Simulation summary

[DFT-LDA] TaRe (Cmmm), Nb substituting for Ta, 1 in 16: lattice constant a = 3.145 Å, cell parameter along the b axis = 4.512 Å, lattice constant c = 4.400 Å, average distance from the dopant site to its 8 nearest neighbors = 2.724 Å, volumetric strain based on volume per atom = -0.016 %
[DFT (PBE)] AgInOSe (I2_12_12_1), Hg on the In site, 12.5% Hg doping: lattice constant a = 5.319 Å, cell parameter along the b axis = 6.072 Å, lattice constant c = 10.74 Å, average distance from the dopant site to its 2 nearest neighbors = 2.346 Å, volumetric strain based on volume per atom = -0.198 %
[DFT-LDA] LiNbO3, (0001)-oriented slab, ≈9-Å-thick layer: lattice constant a = 5.148 Å, mean distance to the closest neighbouring atom = 1.904 Å, thickness between the outermost atoms = 7.598 Å
[DFT (PBE)] SiO2 (Pna2_1): lattice constant a = 5.133 Å, cell parameter along the b axis = 7.110 Å, lattice constant c = 5.083 Å, volumetric mass density = 2.151 g/cm3, mean distance to the closest neighbouring atom = 1.626 Å, closest atom–atom distance = 1.626 Å; vs expt.: SiO2 (hexagonal quartz-like): density = 2.65 g/cm³
[DFT (PBE)] Ba2LaCu2TaO8 (P4/mmm): lattice constant a = 4.004 Å, lattice constant c = 12.28 Å; vs expt.: a = 3.967, c = 12.052 Å (diffraction)
[r2SCAN meta-GGA] Cu2HfP2 (P-3m1): lattice constant a = 3.779 Å, lattice constant c = 6.130 Å; vs expt.: a = 3.799, c = 6.16 Å (powder)
[DFT (PBEsol)] ScTaB4 (Pmmm), Nb on the Sc site, 1 out of 4: lattice constant a = 3.083 Å, cell parameter along the b axis = 3.339 Å, lattice constant c = 5.353 Å, average distance from the dopant site to its 12 nearest neighbors = 2.446 Å, volumetric strain based on volume per atom = -0.678 %
[PBE+D3(BJ)] Ga4TeSe3 (P3m1), Sb on the Te site, 1 out of 4: lattice constant a = 3.822 Å, average distance from the dopant site to its 3 nearest neighbors = 2.659 Å, volumetric strain based on volume per atom = -0.839 %